{"formula": "monoclinic Al₄Mo₃Si₂", "sg": "C2, #5", "xc": "r2SCAN meta-GGA", "magnetic moment [Bohr magnetons per atom]": 0.00}
{"formula": "orthorhombic Fe₅Ir", "sg": "Cmmm, #65", "xc": "r2SCAN meta-GGA", "magnetic moment [Bohr magnetons per atom]": 2.44}
{"formula": "hexagonal Cd₄MgTh", "sg": "P6/mmm, #191", "xc": "r2SCAN meta-GGA", "magnetic moment [Bohr magnetons per atom]": 0.00}
{"formula": "CdSe", "sg": "P3221", "xc": "r2SCAN meta-GGA", "magnetic moment [Bohr magnetons per atom]": 0.00}
{"formula": "clinopyroxene Ge₂MnO₆Sr", "xc": "r²SCAN+U", "magnetic moment [Bohr magnetons per atom]": 0.00}
{"formula": "monoclinic As₄Ba₃Si₂", "sg": "C2/c, #15", "xc": "r2SCAN meta-GGA", "magnetic moment [Bohr magnetons per atom]": 0.00}
{"formula": "Y2BeAlBO7", "sg": "P21", "xc": "r2SCAN meta-GGA", "magnetic moment [Bohr magnetons per atom]": 0.00}
{"formula": "rhombohedral Bi₂S₂Se", "sg": "R3̄m, #166", "xc": "r²SCAN+D4", "magnetic moment [Bohr magnetons per atom]": 0.00}
{"formula": "tetragonal GeHg₂P₄Si", "sg": "I4̄, #82", "xc": "r²SCANh", "magnetic moment [Bohr magnetons per atom]": 0.00}
{"formula": "ScIn3S6", "sg": "R3", "xc": "r2SCAN meta-GGA", "magnetic moment [Bohr magnetons per atom]": 0.00}
{"formula": "rhombohedral In₃Se₂", "sg": "R3̄m, #166", "xc": "r2SCAN meta-GGA", "magnetic moment [Bohr magnetons per atom]": 0.00}
{"formula": "rhombohedral C₃Ga₂V₅", "sg": "R3̄m, #166", "xc": "r2SCAN meta-GGA", "magnetic moment [Bohr magnetons per atom]": 0.00}
{"formula": "KOsSi", "sg": "P4/nmm", "xc": "optB86b-vdW", "magnetic moment [Bohr magnetons per atom]": 0.00}
{"formula": "cubic Fe₄MnSi₃", "sg": "Im3̄m, #229", "expt.": "Fe4MnSi3 (alloy, P63/mcm): saturation moment per atom = 0.9523 μB (20 K, vibrating-sample magnetometry)", "xc": "r2SCAN meta-GGA", "magnetic moment [Bohr magnetons per atom]": 0.38}
{"formula": "cubic Au₃Ta", "sg": "Pm3̄m, #221", "xc": "r2SCAN meta-GGA", "magnetic moment [Bohr magnetons per atom]": 0.00}
{"formula": "triclinic CuO₇Rb₄Si₂", "sg": "P1̄, #2", "xc": "r²SCAN+U", "magnetic moment [Bohr magnetons per atom]": 0.00}
{"formula": "orthorhombic B₄TcV₃", "sg": "Pmm2, #25", "xc": "r2SCAN meta-GGA", "magnetic moment [Bohr magnetons per atom]": 0.00}
{"formula": "tetragonal Al₄Nb₂Y", "sg": "I4/mmm, #139", "xc": "r2SCAN meta-GGA", "magnetic moment [Bohr magnetons per atom]": 0.00}
{"formula": "orthorhombic AlNOZn", "sg": "Pmc2₁, #26", "xc": "r2SCAN meta-GGA", "magnetic moment [Bohr magnetons per atom]": 0.00}
{"formula": "trigonal Ga₂Mg₂S₄Se", "sg": "P3̄m1, #164", "xc": "HSE06+D3", "magnetic moment [Bohr magnetons per atom]": 0.00}
{"formula": "monoclinic O₄SnZr", "sg": "P2/c, #13", "xc": "HSE06 hybrid DFT", "magnetic moment [Bohr magnetons per atom]": 0.00}
{"formula": "monoclinic HfMoO₄", "sg": "P2/c, #13", "xc": "r²SCAN0", "magnetic moment [Bohr magnetons per atom]": 0.00}
{"formula": "tetragonal Ce₂Tc", "sg": "I4/mmm, #139", "xc": "r2SCAN meta-GGA", "magnetic moment [Bohr magnetons per atom]": 0.00}
{"formula": "β-TaON", "sg": "P21/c", "xc": "optB86b-vdW", "magnetic moment [Bohr magnetons per atom]": 0.00}